Computed values

Q: What does DFT-PBE give for La2CoNiSe6 (R-3) (+4.5% shear strain between [1-100] and [0001])?
A: The avg. NN distance rNN is 2.567 Å, the shortest bond length from Ni to its first coordination sphere is 2.465 Å and the distance from Ni to its farthest first-shell neighbor is 2.558 Å.

Q: What does GLLB-SC give for scheelite-type NaO4I (I41/a, No. 88) (under biaxial strain of -1.5% in the (001) plane)?
A: The electron effective mass is 0.77 m_0.

Task: estimate the PET-MAD-S 1.6+D3(BJ) (machine-learned potential) result for orthorhombic Al2Se2ClBr (Pmm2, No. 25) (under biaxial strain of +2.4% in the (001) plane).
Answer: ΔE vs. the undeformed cell 10.83 meV per atom and average in-plane stress (σxx + σyy)/2 (tensile > 0) 3.121 GPa

Task: estimate the LDA+U result for SrTaSbO6 (F-43m).
Answer: electron effective mass 0.38 m_0

Task: estimate the MACE-MPA-0 (machine-learned potential) result for Ba2TiRuO6 (P4/mmm).
Answer: lowest Γ-point phonon frequency excluding acoustic modes (imaginary reported as negative) -192.9 1/cm

Task: estimate the DFT (LDA) result for a sheet of GeS (-2.4% biaxial strain in its plane).
Answer: reciprocal of the direction-averaged inverse hole effective mass 0.567 m_0

Q: What does DFT-r2SCAN give for rhombohedral CuW (R-3m, No. 166)?
A: The ρ_calc is 14.53 g/cc, the avg. NN distance rNN is 2.687 Å, the unit-cell edge length a is 2.687 Å, the unit-cell parameter c is 13.56 Å and the mean W-site bond distance (CN = 12) is 2.714 Å.

Measurements on AgMg (Pm-3m) find a volume of 17.64 Å³/atom (diffraction).
Task: estimate the TPSS result for B2 AgMg.
Answer: mean atomic volume 18.2 A^3/atom

Q: What does PET-MAD-S 1.6 (machine-learned potential) give for monoclinic AlGaIn4N6 (Cm, No. 8) (-2.4% uniaxial deformation along [100])?
A: The ΔE vs. the undeformed cell is 5.199 meV per atom and the uniaxial tensile stress (negative in compression) is -4.855 GPa.

Q: What does CHGNet 0.3.0 (machine-learned potential) give for cubic lanthanum aluminium oxide (Pm-3m, No. 221) (under biaxial strain of +1.6% in the (001) plane)?
A: The lowest Γ-point phonon frequency excluding acoustic modes (imaginary reported as negative) is -25.62 1/cm.

Q: What does DFT-HSE06 give for Zn4S3Te (P3m1)?
A: The calculated bandgap energy is 1.30 eV.

Q: What does DFT-PBE give for tetragonal Al2LuLaO6 (I-42m, No. 121) (under biaxial strain of +2% in the (001) plane)?
A: The mean atomic volume is 10.9 A^3/atom.

Q: What does rigid-ion Morse (force field) give for monoclinic Sn3SiO8 (P2, No. 3)?
A: The lowest Γ-point phonon frequency excluding acoustic modes (imaginary reported as negative) is 146.2 1/cm.

Task: estimate the DFT-PBEsol result for TiMoCu2 (P4mm).
Answer: ΔHf 0.10 eV per atom

Q: What does DFT-PBE give for monoclinic Ni4GeSi3 (Pm, No. 6)?
A: The unit-cell edge length a is 5.256 Å, the b is 3.365 Å, the unit-cell parameter c is 5.701 Å, the ρ_calc is 6.450 g/cc, the avg. NN distance rNN is 2.304 Å and the cell angle beta (conventional cell) is 90.06 deg.

Q: What does DFT-PBE give for trigonal Al2Ti4CN (P-3m1, No. 164) (-1.5% biaxial strain in (0001), no Poisson relaxation)?
A: The DOS within ~0.2 eV of EF is 0.441 states/eV per atom, the ΔE vs. the undeformed cell is 7.102 meV per atom and the average in-plane stress (σxx + σyy)/2 (tensile > 0) is -5.687 GPa.

Q: What does DFT-PBEsol give for hexagonal MoNb5N6 (P-6m2, No. 187)?
A: The mean atomic volume is 10.5 A^3/atom.

Task: estimate the DFT-HSE06 result for tetragonal perovskite lead(II) titanate (+3.6% biaxial strain in (100), no Poisson relaxation).
Answer: calculated direct band gap 3.770 eV

Q: What does DFT-PBEsol give for tetragonal V2O5 (divanadium pentoxide) (I4/mmm, No. 139) (in the Ta2O5 lattice)?
A: The net magnetization is 0.00 μB per atom.

Q: What does DFT-PBE give for orthorhombic PtFe6Mn (Cmmm, No. 65) (at 1.5 gigapascals)?
A: The distance from Mn to its farthest first-shell neighbor is 2.495 Å and the relative change in volume ΔV/V0 is -0.921 %.

Task: estimate the PBE+U result for triclinic NiKRb2F6 (P-1, No. 2).
Answer: ΔHf -2.66 eV per atom

Task: estimate the PET-OMat-S (machine-learned potential) result for VGeSi (I4mm).
Answer: lowest Γ-point phonon frequency excluding acoustic modes (imaginary reported as negative) 201.2 1/cm

Task: estimate the DFT-PBE result for orthorhombic NaCoO2 (sodium cobalt oxide) (Pmmn, No. 59) (+2% uniaxial deformation along [001]).
Answer: distance from Co to its farthest first-shell neighbor 1.899 Å and mean transverse strain ε_trans -0.555 %

Q: What does DFT-PBE give for Ge2SbNbO6 (Amm2) (remark: doubtful: it includes the strain energy of another functional's geometry)?
A: The ΔHf is -1.47 eV per atom.

Task: estimate the DFT-HSE06 result for an ultrathin sheet of MoWS4 (biaxially strained in plane by +0.75%).
Answer: electron affinity (EA) 4.02 eV

Q: What does rVV10 give for monoclinic GaInAsSb (Cm, No. 8)?
A: The mean atomic volume is 30.3 A^3/atom.

Q: What does DFT-r2SCAN give for rhombohedral Cd5S3Se2 (R3m, No. 160) (under biaxial strain of -1% in the (0001) plane)?
A: The calculated bandgap energy is 1.14 eV.

Task: estimate the revTPSS result for trigonal NaPSeTe (P3m1, No. 156).
Answer: calculated direct band gap 0.214 eV

Q: What does PBE+D3(BJ) give for rhombohedral Sb2Se2Te (R-3m, No. 166) (under biaxial strain of +2% in the (0001) plane)?
A: The lattice strain perpendicular to the (0001) planes is -2.210 %.

When BaNd2MnS5 (I4/mcm) is measured, a = 7.858, c = 13.781 Å (diffraction).
Q: What does DFT-PBE give for BaNd2MnS5 (I4/mcm)?
A: The unit-cell edge length a is 7.912 Å and the unit-cell parameter c is 13.66 Å.

Q: What does DFT-PBE give for orthorhombic NbTa3C4 (Cmmm, No. 65)?
A: The DOS within ~0.2 eV of EF is 0.320 states/eV per atom.

Q: What does DFT-PBEsol give for tetragonal GaBAs2 (P-4m2, No. 115)?
A: The G_VRH is 67.26 GPa, the Young's modulus (Voigt–Reuss–Hill average) is 163.6 GPa, the stiffness matrix element C11 is 192.3 GPa, the stiffness matrix element C12 is 29.02 GPa and the stiffness matrix element C13 is 60.93 GPa.